With r²SCAN+rVV10, we obtain for NaPrTe2 (R-3m, rhombohedral) a formation energy from the elements of -1.58 eV per atom.
With DFT (r2SCAN), we obtain for Ti3CuC2 MAX phase (remark: the magnetic order is undecided) a maximum local magnetic moment of 0.10 μ_B, a saturation magnetization of 0.10 T, an absolute DOS spin polarization at EF of 35 % and an energy of the lowest non-ferromagnetic order relative to the ferromagnetic state of 3 meV per magnetic atom.
With the study of doping limits (r²SCAN, against HSE06's band edges), we obtain for BiRhS (P213) a p-type pinning energy relative to the VBM of -0.67 eV and an n-type doping limit (E_CBM − EF) of -0.50 eV.
With r²SCANh, we obtain for Ag12Hg6SnGe6S23 (P1, triclinic) a calculated direct gap Eg^dir of 1.52 eV and a calculated density of 5.65 g/cm3.
Calculations on Mg3BiN (P6_3/mmc, hexagonal) with DFT (r2SCAN) yield a volume per atom of 17.4 Å³/atom.
Calculations on TiAl (C2/m, monoclinic) with DFT-PBEsol yield a volume per atom of 15.8 Å³/atom.
Calculations on InNbO4 (P2/c, monoclinic) with r²SCAN+rVV10 yield a formation energy from the elements of -2.56 eV per atom.
Calculations on CaLaBiO2F4 (P3m1, trigonal) (ion: Mn2+) with a hybrid's calculation of manganese's light (HSE06 ΔSCF on r²SCAN+U's structure, scaled to measurement) yield a Mn²⁺ emission energy of 2.41 eV.
With DFT (r2SCAN), we obtain for CsRhGe (P4/nmm, tetragonal) a formation energy from the elements of -0.45 eV per atom.
Calculations on SrLaGaO4 (Cmcm) with DFT (r2SCAN) yield a calculated density of 6.41 g/cm3, an energy relative to competing phases of 7 meV/atom and an atomization energy per atom of 5.83 eV per atom. Experimentally, SrLaGaO4 (K2NiF4 type, I4/mmm) has a density of 6.388 g/cm³.
With HSEsol, we obtain for Na2Ba3H4SBr2 (I4/mmm, tetragonal) a formation energy from the elements of -1.23 eV per atom.
Calculations on Cs2MgCl4 (Pnma, orthorhombic) with r²SCAN+rVV10 yield a total magnetic moment per atom of 0.00 μ_B/atom.
Calculations on Mn4SnBi3 (P6_3/mmc, hexagonal) with r²SCAN+rVV10 yield a bulk modulus B of 57 GPa.
Calculations on a (111)-oriented Heusler Co2FeGa surface with DFT (r2SCAN) yield a γ_surf of 2.56 J m-2.
Calculations on a neutral oxygen monovacancy in NbSbO5 (P2_1/c, monoclinic) (in the oxygen-rich limit) with DFT (r2SCAN) yield a formation energy of 2.76 eV.
Calculations on Ru2PtAl4 (I4/mmm) with DFT (r2SCAN) yield a modulus of rigidity of 113 GPa and an E of 285 GPa.
Calculations on Li16La7Co8InH64 (P-3m1) with hybrid DFT (HSE06) yield a calculated bandgap energy of 2.20 eV.
Calculations on Mg3Pt17Ga4 (Pmmm, orthorhombic) with DFT (r2SCAN) yield a volume per atom of 15.0 Å³/atom.
With DFT (r2SCAN), we obtain for Dy2Ge3O9 (P-1) a bulk modulus B of 151 GPa.
Calculations on a hydrogen interstitial defect in TiNb3Al8 (P4mm, tetragonal) with DFT (r2SCAN) yield an interstitial hydrogen binding energy of 0.98 eV, a V(host + one H atom) − V(host) of 1.0 Å³ and a difference in total cell magnetic moment (with minus without one interstitial H atom) of 0.46 μ_B.
Calculations on KLiTa4Te3 (Cmcm) with DFT (r2SCAN) yield a total magnetic moment per atom of 0.00 μ_B/atom.
Calculations on the (101) surface of Li3Zn4AsS8 (P-4) with DFT (r2SCAN) yield a γ_surf of 0.52 J m-2.
With derived from HSE06, and from the study of doping limits (r²SCAN, against HSE06's band edges), we obtain for KSbO2 (C2/c, monoclinic) an energy span from the hole-doping limit to the electron-doping limit of 2.47 eV.
Calculations on Pt6PbSn (I4/mmm, tetragonal) with DFT (r2SCAN) yield a calculated density of 16.77 g/cm3, an atomization energy per atom of 5.22 eV per atom and a density of states at the Fermi level of 0.78 per eV per atom.
Calculations on AlSn2I3Cl4 (P-3, trigonal) with HSE06+D3 yield a calculated bandgap energy of 2.08 eV.
Calculations on La3GaSe6 (Cmc2_1, orthorhombic) with r²SCAN+rVV10 yield a total magnetic moment per atom of 0.00 μ_B/atom.
With r²SCAN+rVV10, we obtain for the (10-17) surface of ScInTe2 (R-3m) a γ_surf of 0.40 J m-2.
With hybrid DFT (HSE06), we obtain for Cs2CuVS4 (Fddd) a calculated direct gap Eg^dir of 2.63 eV and a calculated band gap with SOC of 2.29 eV.
Calculations on Ti10Si3B17 (Cmcm) (element: Si) with DFT (r2SCAN) yield a surface energy for the energetically favored orientation and termination of 1.77 J m-2 and an exposed Si fraction on the most stable surface (top view) of 80 %.
With r²SCANh, we obtain for Al2SnO4 (Ama2, orthorhombic) a formation energy from the elements of -2.69 eV per atom.
Calculations on Na2BeSiSe4 (I-4) with DFT (r2SCAN) yield a calculated density of 3.53 g/cm3, an energy relative to competing phases of 26 meV/atom and an atomization energy per atom of 3.56 eV per atom.
Calculations on a (20-3)-oriented Ca3Sc8In3S16 surface (C2/m, monoclinic) with r²SCAN+rVV10 yield a γ_surf of 0.53 J m-2.